Simulation summary

Task: estimate the HSE06 result for tetragonal MoPt₂ in I4/mmm (in the unit cell of TaPt₂).
Answer: computed band gap 0.00 eV

Task: estimate the v2-sregTM result for TaZr2SiC4 in P3m1 (at 4.5 GPa).
Answer: computed band gap 0.00 eV

Task: estimate the HISS+SOC result for monoclinic La₃SbBiAs in C2/c (pressurized to 0.5 GPa).
Answer: computed band gap 0.00 eV

Task: estimate the WC result for monoclinic Mg₂NaInSe₄ in Cm (in the unit cell of Mg₂AgInSe₄).
Answer: computed band gap 1.03 eV

Task: estimate the PBEsol+D3(BJ) result for tetragonal Ag₂ZnGeTe₄ in I4̄2m.
Answer: computed band gap 0.00 eV

Task: estimate the AM05 result for rhombohedral RbNbCl₆ in R3̄ (pressurized to 8 GPa).
Answer: computed band gap 1.84 eV

Q: What does RS-DDH give for SrPb5Te6 in C2/m (at 4.5 GPa)?
A: The computed band gap is 1.22 eV.

Q: What does HSE06 give for orthorhombic GeSiO₄ in C222₁?
A: The computed band gap is 6.45 eV.

Q: What does M06 give for Sr2ScO3Cl in P4/nmm?
A: The computed band gap is 6.17 eV.

Task: estimate the vdW-DF-cx result for cubic MgLaAg₂ in Fm3̄m.
Answer: computed band gap 0.00 eV

Q: What does HSE06 give for orthorhombic TiGe in Pnma?
A: The computed band gap is 0.00 eV.

Task: estimate the LDA result for Ti2Au2CuZnAl2 in P-4m2 (on the lattice of Sc2Au2CuZnAl2).
Answer: computed band gap 0.00 eV

Q: What does HSE06 give for SrPbF4 in R-3m?
A: The computed band gap is 5.92 eV.

Q: What does HSE06 give for Mn in R-3m (-1% biaxial strain in the (0001) plane)?
A: The computed band gap is 0.00 eV.
Experimentally, unstrained Mn (β, P4132) has a band gap of 0 eV (metallic, no gap).

Q: What does HSE06+D3(BJ) give for Hf2PtS5Se in P3m1 (+2% uniaxial strain along [1-100])?
A: The computed band gap is 0.95 eV.

Task: estimate the HSE06 result for cubic TiAgSn in F4̄3m (in the unit cell of ScAgSn).
Answer: computed band gap 0.00 eV

Q: What does B3LYP give for orthorhombic CN₆O in Pnma (pressurized to 2 GPa)?
A: The computed band gap is 5.10 eV.

Q: What does r²SCAN give for orthorhombic Sc₇GaN₈ in Cmmm (in the unit cell of Sc₇InN₈)?
A: The computed band gap is 0.73 eV.

Q: What does GLLB-SC give for hexagonal ScAlCO in P6₃mc (+1.6% [11̄00] uniaxial strain)?
A: The computed band gap is 2.49 eV.

Task: estimate the HSE06 result for orthorhombic MoW₂ in Cmme.
Answer: computed band gap 0.00 eV

Q: What does HSE12 give for Cu3In2 in P-3m1?
A: The computed band gap is 0.00 eV.

Task: estimate the HSE06 result for trigonal YHf₂N₃ in P3̄m1.
Answer: computed band gap 0.00 eV

Q: What does HSE06 give for La6TeS12 in R-3?
A: The computed band gap is 0.38 eV.

Q: What does LDA give for orthorhombic V₃Cr₂W₇ in Immm?
A: The computed band gap is 0.00 eV.

Task: estimate the rVV10 result for HfZr3STe7 in P3m1.
Answer: computed band gap 0.00 eV

Q: What does HSE06 give for CsKPbF6 in P3m1 (-2% biaxial strain in the (0001) plane)?
A: The computed band gap is 5.67 eV.

Q: What does HSE06 give for TiO in P-62m?
A: The computed band gap is 0.00 eV.

Q: What does HSE06 give for tetragonal Cu₄ZrS₄ in I4̄2m?
A: The computed band gap is 2.86 eV.

Task: estimate the DD-RSH-CAM result for M-YNbO₄.
Answer: computed band gap 6.52 eV
In experiments on it, the band gap is 4.4 eV (transmittance).

Task: estimate the HSE06 result for tetragonal Ag₂Au in I4/mmm (+1% (001) biaxial strain).
Answer: computed band gap 0.00 eV

Task: estimate the DD-r2SCANH result for trigonal AlBN₂ in P3m1 (pressurized to 2.5 GPa).
Answer: computed band gap 6.36 eV

Task: estimate the r²SCAN result for orthorhombic Co₃Pd in Immm.
Answer: computed band gap 0.00 eV